Formula  Symmetry  Theory  Mean atomic volume [Å3/atom]  experiment
In2CuLiS4  I-4, #82  r²SCAN  21.9  -
Ba6Te3SeS2  C2/m  r²SCAN+rVV10  38.2  -
VCr5  Cmmm  r²SCAN  12.9  -
PdMgBi2O6  P2_1/c, #14  r²SCAN  12.4  -
CrSO4  Cmcm  r²SCAN+U  12.1  -
monobasic potassium phosphate  Cc, #9  r²SCAN  12.2  KH2PO4 (Fdd2): volume 11.85 Å³/atom (diffraction)
Fe2C3O9  R3, #146  r²SCAN+U  11.9  -
AlPd4Ti  C2/m, #12  r²SCAN  14.8  -
Cr2Ra2OSe2F2  I4/mmm, #139  r²SCAN  20.4  -
MnRh6Al5  Cmmm  r²SCAN  13.3  -
Ba5Si2N6  C2/c, #15  r²SCAN  19.2  Ba5Si2N6 (P212121): volume 18.66 Å³/atom (diffraction)
Zn5Pd6Y  Cmmm, #65  r²SCAN  15.1  -
Au3Ca4Ge  Pmm2, #25  r²SCAN  25.1  -
Sc7Co2Te2  Imm2  r²SCAN  21.3  -
Zn6AuMn  P4/mmm, #123  r²SCAN  14.3  -
Th  Im-3m  r²SCAN  32.5  volume 34.71 Å³/atom (diffraction)
UPaRb2O6  P4/mmm, #123  r²SCAN  16.5  -
AuLaBaS3  Pnma, #62  r²SCAN+rVV10  25.0  -
Ga4CuY5  P4/mmm, #123  r²SCAN  22.4  -
Pu3UTl3Te8  R-3m, #166  r²SCAN+rVV10  37.3  -
Co4Gd2Ba2O11  P2/m, #10  r²SCAN+U  12.2  -
C3H9Cl3GaSb  Pnma, #62  r²SCAN+rVV10  14.0  volume 14.47 Å³/atom (173 K, diffraction)
Mn2TaAl  P4/mmm  r²SCAN  14.5  -
GdNiAl4Ge2  R-3m  r²SCAN  18.6  -